beta-CdC2O4: calculated and measured properties

Volume
- calculated, r2SCAN meta-GGA: 11.78 Å³/atom
- calculated, HSE06 hybrid DFT: 12.27 Å³/atom
- calculated, r²SCAN+D4: 11.56 Å³/atom
- calculated, r²SCAN+rVV10: 11.43 Å³/atom
- expt.: 11.66 Å³/atom (293 K, diffraction)